Calculated properties

Ta4N5 (space group I4/m, #87), +1% biaxial strain in the (110) plane by PBEsol -> lattice parameter c 4.305 Å, density 13.09 g/cm^3, average nearest-neighbor distance ⟨d_NN⟩ 2.113 Å, shortest N–X distance (X in the first shell) 2.074 Å, distance from nitrogen to the furthest atom in its first coordination sphere 2.218 Å, out-of-plane strain normal to (110) -0.611 % [expt.: unstrained Ta4N5 (I4/m): a = 6.835, c = 4.272 Å]